| Crystal | Space group | Case | Functional | Remark | Workfunction [eV] | experimental value |
|---|---|---|---|---|---|---|
| CoSi | - | (110) film, about 10 Å thick, with Ni for the outermost Co | LDA | doubtful | 5.0 | - |
| As2NaSn2 | R-3m | (11-20) surface plane, 8.1-Å-thick slab | GGA-PBEsol | - | 4.5 | - |
| V | Im-3m | (110) surface, 6.3 Å film | GGA-PBEsol | - | 4.9 | V (Im-3m): work function 4.3 eV (bulk) |
| hexagonal tungsten mononitride | P-6m2 | (11-20) surface plane, 8.5-Å-thick slab | LDA | - | 4.7 | WN (phase not stated): work function 5 eV |
| WP | - | (100) film, about 8 Å thick, with Bi for the outermost P | WC | - | 4.5 | - |
| alpha-iron | - | (1 1 1) surface plane, 7.2-Å-thick slab | GGA-PBEsol | - | 4.1 | work function 4.81 eV ((111) face) |
| BiInNi2 | Pmn21 | (1 0 0) surface plane, 4.1-Å-thick slab | vdW-DF-cx | - | 3.9 | - |
| AgInSe2 (silver indium selenide) | P4/nmm | (1 0 0) surface plane, 5.9-Å-thick slab | GGA-PBEsol | - | 4.8 | - |
| AuCuSb2 | P-3m1 | (10-10) surface plane, 3.8-Å-thick slab | GGA-PBE | - | 4.1 | - |
| TiSSe | P3m1 | sheet, 1 layer | LDA | doubtful | 5.7 | - |
| C2TaV | - | thin film exposing the (11-20) face, around 9 Å thick, {110} surface in the parent cubic setting, substitutional Hf on the outermost V sites | GGA-PBEsol | - | 3.8 | - |
| B2CrMo | I41md | (1 1 0) surface plane, 5.4-Å-thick slab | GGA-PBE | doubtful | 4.8 | - |
| marcasite iron ditelluride | - | (0 1 0) surface plane, 9.4-Å-thick slab | RPBE | doubtful | 4.6 | - |
| ordered CoGe0.5Si0.5 | P21 | (0 0 1) surface plane, 17.9-Å-thick slab | GGA-PBE | - | 4.5 | - |
| NaO4TiW | - | V_{Na}^0 center in a sheet, 28 atoms per supercell | GGA-PBEsol | doubtful | 6.6 | - |
| Ca2N (dicalcium nitride) | R-3m | (11-20) surface plane, 8.9-Å-thick slab | r²SCAN | - | 2.3 | Ca2N (R-3m): work function 3.5 eV (photoemission) |
| Ta2WMo2 | C2/m | (100) surface, 13.1 Å film | GGA-PBEsol | - | 3.7 | - |
| WSiGe | Pmmn | (010) surface, 4.0 Å film | GGA-PBE | - | 4.5 | - |
| L12 Au3Cu | - | (1 1 1) surface plane, 6.9-Å-thick slab | GGA-PBEsol | - | 5.3 | - |
| ordered MoS1.5Se0.5 | - | P_{S} center (site 2 of 3) in a sheet, doped with 5.56% phosphorus | GGA-PBEsol | doubtful | 5.7 | - |
| AlGaSr | - | thin film exposing the (11-20) face, thickness ≈ 11 Å | GGA-PBE | - | 3.6 | - |
| ordered PdSi0.5Ge0.5 | Pmc21 | (0 1 0) surface plane, 18.5-Å-thick slab | GGA-PBE | - | 4.3 | - |
| As2FePdSe2 | P21 | (1 0 0) surface plane, 11.7-Å-thick slab | GGA-PBEsol | doubtful | 4.9 | - |
| Mg2Ag | I4/mmm | (001) surface, 20.2 Å film | r2SCAN+D3(BJ) | - | 3.3 | - |